First-principles data

Within HSE06, the neutral point defect Be_i in Be2SeTe (space group No. 115) (calculated in a cell of 32 atoms) is found to have a calculated largest gap near EF of 1.567 eV, a calculated E_LUMO − E_HOMO of 0.175 eV, a total magnetization of the cell of 0.000 μ_B and a maximum spin magnetic moment on a single atom of 0.000 μ_B. The point defect Re_Al (4-fold site) in θ-Al2O3 (space group No. 12) (Re doping level: 6.25%) was studied in HSE06, where its calculated largest gap near EF equals 3.087 eV, its calculated E_LUMO − E_HOMO equals 3.087 eV, its total magnetization of the cell equals 2 μ_B and its maximum spin magnetic moment on a single atom equals 1.096 μ_B. In experiments on undoped Al2O3 (θ, C2/m), the band gap is 7.4 eV. Within HSE06, Ga substituting for Mg (4-fold site) in Mg3Nb6O11 (space group P-3m1) (1 in 6) is found to have a calculated largest gap near EF of 0.822 eV and a calculated E_LUMO − E_HOMO of 0.000 eV. The neutral point defect Va_O in TiCdTeO6 (space group No. 149) (calculated in a cell of 27 atoms) was studied in HSE06, where its calculated largest gap near EF equals 3.093 eV and its calculated E_LUMO − E_HOMO equals 3.093 eV. The point defect Br_S (site 3 of 4) in Sn3PbS4 (space group No. 6) (substituted fraction x = 1/16) was studied in LDA, where its calculated largest gap near EF equals 0.400 eV and its calculated E_LUMO − E_HOMO equals 0.000 eV. SnGeSi10 (space group P3m1) was studied in PBE0 (remark: doubtful), where its calculated largest gap near EF equals 1.135 eV and its calculated E_LUMO − E_HOMO equals 1.135 eV. In3SbS6 (space group No. 11) was studied in PBEsol, where its calculated largest gap near EF equals 1.455 eV and its calculated E_LUMO − E_HOMO equals 1.455 eV. Cr substituting for Ge (site 2 of 2) in Ge3N4 (space group P31c) (1 in 12) was studied in HSE06, where its calculated largest gap near EF equals 2.764 eV, its calculated E_LUMO − E_HOMO equals 2.764 eV, its total magnetization of the cell equals 2 μ_B and its maximum spin magnetic moment on a single atom equals 1.685 μ_B. The point defect Sn_Zn (site 3 of 4) in Zn2MgO3 (space group No. 38) (substituted fraction x = 1/8) was studied in HSE06, where its calculated largest gap near EF equals 1.470 eV and its calculated E_LUMO − E_HOMO equals 1.470 eV. In experiments on Zn2MgO3 (alloy, P63mc), the band gap is 3.99 eV (film, optical transmission). The point defect C_N (site 7 of 8) in Ga7InN8 (space group No. 6) (substituted fraction x = 1/16) was studied in HSE06, where its calculated largest gap near EF equals 2.241 eV and its calculated E_LUMO − E_HOMO equals 0.000 eV. chalcopyrite MgGeP2 was studied in N12-SX, where its calculated largest gap near EF equals 2.301 eV and its calculated E_LUMO − E_HOMO equals 2.301 eV. In the lab, MgGeP2 (sphalerite, F-43m) shows a band gap of 2.0 eV. Ce substituting for Y in 2H-YCuO2 (space group P63/mmc) (1 in 8) was studied in r²SCAN, where its calculated largest gap near EF equals 2.733 eV and its calculated E_LUMO − E_HOMO equals 0.022 eV. Experimentally, undoped YCuO2 (phase not stated) has an optical gap of 3.5 eV. Within HSE06, the point defect Re_Sr in scheelite-type MoSrO4 (space group No. 88) (substituted fraction x = 1/4) is found to have a calculated largest gap near EF of 1.558 eV, a calculated E_LUMO − E_HOMO of 1.345 eV, a total magnetization of the cell of 1 μ_B and a maximum spin magnetic moment on a single atom of 1.566 μ_B. Zn2HgCd2Te5 (space group No. 8) was studied in HSE06, where its calculated largest gap near EF equals 1.095 eV and its calculated E_LUMO − E_HOMO equals 1.095 eV. WCoPb2O6 (space group No. 12) was studied in HISS (remark: not the ground state), where its calculated largest gap near EF equals 3.374 eV, its calculated E_LUMO − E_HOMO equals 3.374 eV and its maximum spin magnetic moment on a single atom equals 2.733 μ_B. Within r²SCAN, the point defect Ag_Cd (site 2 of 2) in Cd2MgTe3 (space group No. 9) (substituted fraction x = 1/12) is found to have a calculated largest gap near EF of 1.687 eV and a calculated E_LUMO − E_HOMO of 0.000 eV. Within B3LYP, Cu3CaO4 (space group No. 65) (remark: doubtful) is found to have a calculated largest gap near EF of 2.463 eV, a calculated E_LUMO − E_HOMO of 2.463 eV and a maximum spin magnetic moment on a single atom of 0.614 μ_B. Within HSE06, coesite (SiO2) is found to have a calculated largest gap near EF of 7.662 eV and a calculated E_LUMO − E_HOMO of 7.662 eV. When SiO2 (quartz, P3121) is measured, the band gap is 9.0 eV (approximate). Within HSE06, the point defect I_Te in AlAgSTe (space group No. 24) (substituted fraction x = 1/8) is found to have a calculated largest gap near EF of 1.459 eV and a calculated E_LUMO − E_HOMO of 0.000 eV. Within HSE12s, Sn2GeSi3N8 (space group No. 160) is found to have a calculated largest gap near EF of 3.296 eV and a calculated E_LUMO − E_HOMO of 3.296 eV. Within PBEsol, Zn8SSe7 (space group No. 156) is found to have a calculated largest gap near EF of 1.300 eV and a calculated E_LUMO − E_HOMO of 1.300 eV. B substituting for Zn in Cu2ZnSiSe4 (space group Pmn21) (1 in 4) was studied in HSE06, where its calculated largest gap near EF equals 0.992 eV and its calculated E_LUMO − E_HOMO equals 0.000 eV. In experiments on undoped Cu2ZnSiSe4 (wurtz-stannite, Pmn21), the band gap is 2.2 eV (300 K, indirect). Within DSH, the point defect Ni_Zn (site 1 of 3) in Zn4CdMg3O8 (space group No. 5) (substituted fraction x = 1/8) is found to have a calculated largest gap near EF of 4.435 eV, a calculated E_LUMO − E_HOMO of 4.435 eV, a total magnetization of the cell of 2 μ_B and a maximum spin magnetic moment on a single atom of 1.832 μ_B. RbH3O2 (space group Cc) was studied in HSEsol, where its calculated largest gap near EF equals 5.839 eV and its calculated E_LUMO − E_HOMO equals 5.839 eV.